We ran CHGNet 0.3.0 (machine-learned potential) on NiPdCoFe (space group P2/m) (under biaxial strain of -0.5% in the (001) plane) and found that its strain energy per atom is 0.484 meV atom⁻¹ and its direction-averaged in-plane stress σip (positive for tension) is -1.312 GPa. When ST12 germanium (under biaxial strain of -0.5% in the (001) plane) is calculated with GFN1-xTB (tight binding), the V/N is 22 Å³ per atom. In experiments on unstrained Ge (P43212), the volume is 20.45 Å³/atom (diffraction). When C10H7Sb3 (space group P-1) is calculated with HSE06+D3(BJ), the calculated direct gap Eg,dir is 1.071 eV. When AuLiRb2H6 (space group I4/mmm) (uniaxial strain ε = +0.5% along [100]) is calculated with DFT-PBEsol (remark: doubtful: two programs disagree under PBEsol), the electron effective mass is 0.85 mₑ. We ran r2SCAN+D3(BJ) on ordered Bi4Se0.5S2.5 (space group C2/m) and found that its heat of formation is -0.3 eV/atom. We ran DFT (r2SCAN) on CuAgSeO4 (space group I-4) and found that its optical reflectivity at a wavelength of 589 nm is 14.96 %, its 589 nm refractive index is 2.015, its extinction coefficient at 589 nm is 0.622, its 193 nm refractive index is 1.741 and its extinction coefficient at 193 nm is 0.871. We ran hybrid DFT (HSE06) on RaCrS2 (space group P4/nmm) (+4.5% biaxial strain in the (001) plane) and found that its magnetization M is 1.0 μB per atom. We ran DFT (r2SCAN) on InAl5As5Sb (space group Cm) (+1.6% uniaxial strain along [010], other dimensions held) and found that its strain energy per atom is 2.458 meV atom⁻¹ and its uniaxial stress (+ tensile, − compressive) is 1.974 GPa.